DFT results

Crystal	Space group	Case	Functional	Volume [Å³/atom]	expt.
zinc indium tin phosphide (ZnIn2SnP4)	I-4	-	DFT (r2SCAN)	24.1	-
zirconium tin telluride (ZrSnTe4)	Cmc2_1	-	DFT (r2SCAN)	33.7	-
Re-Pd compound RePd	P4/mmm	-	DFT (r2SCAN)	14.6	-
sodalite-type WAl6Sr4O16	I-43m	-	DFT (r2SCAN)	16.0	volume = 15.48 Å³/atom (diffraction)
ordered Ba0.2Sr0.8O	R-3m	-	r2SCANh	17.9	-
C8N2F4	P2_12_12_1	-	r2SCAN+rVV10	12.5	volume = 13.27 Å³/atom (100 K, diffraction)
Cu3MgO6H6Cl2	R-3m	-	r2SCAN+U	10.5	Cu3MgO6H6Cl2 (P-3m1): volume = 10.88 Å³/atom (293 K, diffraction)
MnCu4In	P63mc	-	DFT (r2SCAN)	13.7	-
CaO4	I4/mcm	-	r2SCAN+U+rVV10	12.1	-
Ti3GeO8	Amm2	-	r2SCANh	10.1	-
Nb3Cu2	I4/mmm	-	DFT (r2SCAN)	15.7	-
CaAu2O4	I41/a	-	DFT (r2SCAN)	13.0	volume = 12.86 Å³/atom (diffraction)
TaNb4C5	Immm	-	DFT (r2SCAN)	11.2	-
Ta-Mo compound Ta3Mo	Cmmm	-	DFT (r2SCAN)	17.4	-
Sc-Ir compound Sc5Ir3	P6_3/mcm	-	DFT (r2SCAN)	19.1	-
Mg-Au-Ga compound MgAu2Ga2	Pmmn	-	r2SCAN+rVV10	18.1	-
rock-salt ZrB	Fm-3m	-	DFT (r2SCAN)	14.8	-
Sc-Mo compound Sc2Mo	P2_1/m	non-spin-polarized	DFT (r2SCAN)	20.7	-
Ruddlesden–Popper V3Sr4O10	-	-	r2SCAN+U	12.2	-
lutetium copper telluride (LuCuTe2)	P3m1	-	r2SCANh	27.5	-
Sr3Ge2O7	P2_1/c	-	r2SCANh	16.2	-
AgHg2GaS4	I-42m	-	hybrid DFT (HSE06)	23.8	-
VO2(M1)	P2_1/c	-	DFT (r2SCAN)	9.7	volume = 9.84 Å³/atom (diffraction)
zirconium zinc carbide (Zr3Zn3C)	Fd-3m	-	DFT (r2SCAN)	16.1	-